{"compound": "ScInS₂ (scandium indium sulfide)", "space_group": "P6₃/mmc", "system": "-3% biaxial strain in the (0001) plane", "method": "HSE06 hybrid DFT", "remark": "without LO-TO splitting", "highest zone-center phonon [cm⁻¹]": 402}
{"compound": "MgTiPd2", "space_group": "Fm-3m", "method": "r2SCAN meta-GGA", "density of states within about 0.2 eV of the Fermi level [states/eV per atom]": 0.763, "mean Fermi velocity [10⁵ m/s]": 4.227, "Drude plasma energy (mean over directions) [eV]": 4.919, "resistivity times mean free path, ρλ (mean over directions) [10⁻¹⁶ Ω m²]": 9.036}
{"compound": "VHfTaC3", "space_group": "Imm2", "method": "DFT-LDA", "density of states within about 0.2 eV of the Fermi level [states/eV per atom]": 0.377}
{"compound": "OsSi₄P₄", "space_group": "P1", "system": "+3% uniaxial strain along [010], other dimensions held", "method": "HISS", "calculated band gap [eV]": 2.5}
{"compound": "PtCoO₂ (platinum cobalt oxide)", "space_group": "R3̄m", "system": "+1.2% biaxial strain in the (0001) plane", "method": "SCAN", "remark": "doubtful: the average over energy may be far from the value at the Fermi level itself, and can even change the other way", "density of states within about 0.2 eV of the Fermi level [states/eV per atom]": 0.119}
{"compound": "Rh2Ni2MgIn3", "space_group": "Fmmm", "method": "HSE06 hybrid DFT", "volume [Å³ per atom]": 15}
{"compound": "ordered Ga₀.₅Al₀.₅N", "space_group": "P4/nmm", "method": "PET-OMat-S (machine-learned potential)", "volume [Å³ per atom]": 9}
{"compound": "AlNbO₄ (aluminum niobium oxide)", "space_group": "P2₁2₁2", "method": "DFT-LDA", "calculated smallest direct gap [eV]": 2.363}
{"compound": "L11 PtCu", "space_group": "R3̄m", "system": "at 3 GPa", "method": "MEAM (force field)", "remark": "without LO-TO splitting", "highest zone-center phonon [cm⁻¹]": 180}
{"compound": "Na₂RuCl₆ (sodium ruthenium chloride)", "space_group": "R3̄", "method": "rVV10", "elastic constant C44 [GPa]": 9.04, "largest spin moment on one atom [μB]": 1.353, "Poisson's ratio (Hill average)": 0.298}
{"compound": "In₂GaAlSbAs₂P", "space_group": "Cm", "method": "rMS-RPBEl", "volume [Å³ per atom]": 27}
{"compound": "Y2Pd4AlGa3", "space_group": "Amm2", "method": "MACE-MPA-0 (machine-learned potential)", "remark": "without LO-TO splitting", "highest zone-center phonon [cm⁻¹]": 291}
{"compound": "SnPdTe3S", "space_group": "Cm", "method": "HSE06+D3(BJ)", "remark": "doubtful; without LO-TO splitting", "highest zone-center phonon [cm⁻¹]": 241}
{"compound": "ordered Hf₀.₂Zr₀.₈", "space_group": "Immm", "system": "+2% biaxial strain in the (010) plane", "method": "HSE06 hybrid DFT", "density of states within about 0.2 eV of the Fermi level [states/eV per atom]": 0.611, "energy relative to the unstrained cell [meV/atom]": 11.67, "mean in-plane stress, positive in tension [GPa]": 3.900}
{"compound": "La2AuZn", "space_group": "Pm", "method": "DFT (PBEsol)", "calculated band gap [eV]": 0.0}
{"compound": "Sr₄Ta₂O₉ (strontium tantalum oxide)", "space_group": "P6₃/m", "method": "DFT (PBEsol)", "remark": "without LO-TO splitting", "highest zone-center phonon [cm⁻¹]": 800}
{"compound": "YZrSb", "space_group": "P4/nmm", "method": "WC", "density of states within about 0.2 eV of the Fermi level [states/eV per atom]": 0.947}
{"compound": "intermetallic Ta₂VCrCo₂", "space_group": "C2/m", "method": "r2SCAN meta-GGA", "density of states within about 0.2 eV of the Fermi level [states/eV per atom]": 1.268}
{"compound": "intermetallic Ta₂Nb", "space_group": "I4/mmm", "method": "DFT (PBEsol)", "lowest optical phonon at the zone centre (negative if imaginary) [cm⁻¹]": 137.4, "resistivity from phonons at 300 K (in the basal plane) [μΩ cm]": 14.43, "resistivity from phonons at 300 K (along c) [μΩ cm]": 17.51, "electron-phonon coupling constant λ": 0.981, "electrons' mean free path at 300 K [nm]": 3.289}
{"compound": "GaAl₂BN₄", "space_group": "I4̄", "system": "at 8 GPa", "method": "M05", "calculated band gap [eV]": 5.2}
{"compound": "ZnReO₃ (zinc rhenium oxide)", "space_group": "R3̄", "system": "on the lattice of ZnMnO3", "method": "HSE06 hybrid DFT", "calculated band gap [eV]": 0.5}
{"compound": "Sr4SSe3", "space_group": "P4/mmm", "method": "r2SCAN meta-GGA", "lattice constant a [Å]": 4.402, "lattice constant c [Å]": 12.44, "density [g/cm³]": 4.266, "mean distance to the nearest neighbour [Å]": 3.080}
{"compound": "MgAg2GeS4", "space_group": "I-4", "method": "HSE06 hybrid DFT", "calculated band gap [eV]": 2.4}
{"compound": "KSnSb (potassium tin antimonide)", "space_group": "P3m1", "method": "M06-SX", "calculated band gap [eV]": 0.7, "experiment": "KSnSb (P63mc): band gap = 0.54 eV (powder, diffuse reflectance)"}